Calculated properties

Formula	Space group	Case	lab value	Theory	Remark	Result
tetragonal CuInTe<sub>2</sub>	I-42d	-	bulk modulus = 36 GPa (chalcopyrite)	hybrid DFT (HSE06)	-	B<sub>0</sub> 46 GPa
Cr3Si	Pm-3n	-	volume = 11.81 Å³/atom (diffraction)	PET-OMATPES (a learned potential that was trained on r2SCAN), at its own relaxed structure and not DFT's	-	volume per atom 11.3 A^3/atom
orthorhombic CsTmZnTe<sub>3</sub>	Cmcm	-	-	SCAN	4f levels left out	calculated bandgap 1.65 eV
AlB2-type YB<sub>2</sub>	P6/mmm	-	volume = 12.12 Å³/atom (diffraction)	DFT (PBE)	-	volume per atom 12.1 A^3/atom
tetragonal AgInTe<sub>2</sub>	I-42d	-	a = 6.42, c = 12.59 Å (chalcopyrite, 298 K)	DFT (r2SCAN)	-	a-axis length 6.526 Å; unit-cell edge length c 12.842 Å
orthorhombic Pb<sub>3</sub>Bi<sub>2</sub>S<sub>6</sub>	Cmcm	-	-	revPBE	it relaxed far from the starting structure	ΔE<sub>f</sub> -0.41 eV atom⁻¹
tetragonal CoSb<sub>2</sub>O<sub>6</sub>	P4<sub>2</sub>/mnm	-	volume = 11.14 Å³/atom (diffraction)	r2SCAN+U	-	volume per atom 11.3 A^3/atom
C14 YOs<sub>2</sub>	P6<sub>3</sub>/mmc	-	formation enthalpy = -74.4 kJ/mol (powder, direct synthesis calorimetry at 1473 K)	DFT (r2SCAN)	-	ΔE<sub>f</sub> -0.35 eV atom⁻¹
rock-salt BaSe	Fm-3m	-	-	r2SCAN0	-	orientation-averaged shear modulus G 23.7 GPa; E (polycrystalline average) 59.2 GPa; isotropic Poisson's ratio 0.251; c<sub>11</sub> 90.3 GPa; c<sub>12</sub> 14.4 GPa; c<sub>13</sub> 14.4 GPa
orthorhombic ScSI	Pmmn	on the r2SCAN+rVV10 structure	-	evGW0	-	calculated smallest direct band-gap energy E<sub>g</sub>,dir 3.83 eV
δ-NaAsSe<sub>2</sub>	-	on the r2SCAN+rVV10 structure	NaAsSe2 (Pc): band gap = 1.75 eV (powder, optical absorption edge)	G0W0@r2SCAN	-	calculated smallest direct band-gap energy E<sub>g</sub>,dir 2.02 eV
Ag8GeS6	Pna21	-	formation enthalpy = -287.9 kJ/mol (powder, 298 K, EMF with Ag4RbI5 solid electrolyte)	BEEF-vdW	it relaxed far from the starting structure	ΔE<sub>f</sub> -0.16 eV atom⁻¹
zinc-blende InSb	F-43m	-	formation enthalpy = -30.5 kJ/mol (298.15 K)	DFT (r2SCAN)	-	ΔE<sub>f</sub> -0.25 eV atom⁻¹
orthorhombic CsSCN	Pnma	-	volume = 26.31 Å³/atom (diffraction)	r2SCAN0	-	volume per atom 26.6 A^3/atom
demicheleite-(Cl) (BiSCl)	-	-	a = 7.751, b = 3.995, c = 9.992 Å (diffraction, on the paper's own axes)	DFT (r2SCAN)	-	a-axis length 7.821 Å; lattice constant b 4.001 Å; unit-cell edge length c 10.388 Å
cubic BaSnO<sub>3</sub>	Pm-3m	-	static permittivity = 20 (perovskite, ceramic)	revPBE	-	static ε<sub>r</sub> 26.5
half-Heusler LaPdBi	-	-	a = 6.82 Å	optB86b-vdW	-	a-axis length 6.894 Å
L12 Mn<sub>3</sub>Ir	Pm-3m	-	-	HSE06+D3	-	volume per atom 14.4 A^3/atom
hexagonal La<sub>2</sub>O<sub>2</sub>S	-	-	a = 4.052, c = 6.946 Å (hexagonal, powder, XRD Rietveld refinement)	rVV10	-	a-axis length 4.084 Å; unit-cell edge length c 6.998 Å
β-SrCN2	R-3m	-	a = 3.973, c = 15.028 Å (293 K, diffraction)	DFT (PBE)	-	a-axis length 4.003 Å; unit-cell edge length c 15.158 Å
orthorhombic BaSn<sub>2</sub>S<sub>5</sub>	Pccn	on the r2SCAN+rVV10 structure	BaSn2S5 (orthorhombic): band gap = 2.35 eV (single crystal, approximate value)	G0W0@r2SCAN, plus r2SCAN's shift by spin-orbit coupling	-	calculated bandgap 2.75 eV
clinopyroxene LiCrGe<sub>2</sub>O<sub>6</sub>	P2<sub>1</sub>/c	-	-	r2SCAN0	-	c<sub>33</sub> 186 GPa; c<sub>44</sub> 69.8 GPa; c<sub>66</sub> 79.7 GPa
monoclinic Ga<sub>4</sub>SnS<sub>7</sub>	Pc	-	-	optB86b-vdW	-	ΔE<sub>f</sub> -0.69 eV atom⁻¹
alpha-Cd3P2	P42/nmc	-	a = 8.77, c = 12.3 Å (D5_9 type)	vdW-DF2	-	a-axis length 9.153 Å; unit-cell edge length c 12.959 Å
hexagonal perovskite Ba<sub>5</sub>Nb<sub>4</sub>O<sub>15</sub>	-	on the r2SCAN structure	band gap = 3.59 eV (powder, UV-vis diffuse reflectance)	QSGW with the vertex	-	calculated bandgap 5.21 eV
AlB2-type ZrB<sub>2</sub>	-	-	shear modulus = 220 GPa (ceramic, >95% dense), Young's modulus = 500 GPa (ceramic, 298 K), Poisson's ratio = 0.11 (polycrystal), C11 = 567.8 GPa (single crystal, 300 K), C12 = 56.9 GPa (single crystal, 300 K), C13 = 120.5 GPa (single crystal, 300 K)	BLYP	-	orientation-averaged shear modulus G 205 GPa; E (polycrystalline average) 470 GPa; isotropic Poisson's ratio 0.146; c<sub>11</sub> 514 GPa; c<sub>12</sub> 62.6 GPa; c<sub>13</sub> 113 GPa
orthorhombic TlTaS<sub>3</sub>	Pnma	on the r2SCAN structure	optical gap = 0.78 eV (at an unstated temperature)	r2SCAN0	-	calculated bandgap 1.92 eV
orthorhombic Cr<sub>3</sub>C<sub>2</sub>	Pnma	-	formation enthalpy = -87.8 kJ/mol (orthorhombic, 298 K)	DFT (r2SCAN)	-	ΔE<sub>f</sub> 0.00 eV atom⁻¹
rock-salt LaTe	Fm-3m	-	-	SCAN	-	c<sub>33</sub> 145 GPa; c<sub>44</sub> 9.5 GPa; c<sub>66</sub> 9.5 GPa
orthorhombic Tl<sub>3</sub>PS<sub>4</sub>	Pnma	-	-	vdW-DF-cx	-	ΔE<sub>f</sub> -0.43 eV atom⁻¹
rhombohedral Ni<sub>3</sub>TeO<sub>6</sub>	R3	-	volume = 10.34 Å³/atom (diffraction)	r2SCANh	-	volume per atom 10.3 A^3/atom
cubic perovskite SrGeO<sub>3</sub>	-	-	static permittivity = 100 (perovskite, approximate, powdered compact, capacitance at 100 kHz, decompressed high-pressure phase, far-IR reflectivity and capacitance)	r2SCAN0	-	static ε<sub>r</sub> 17.9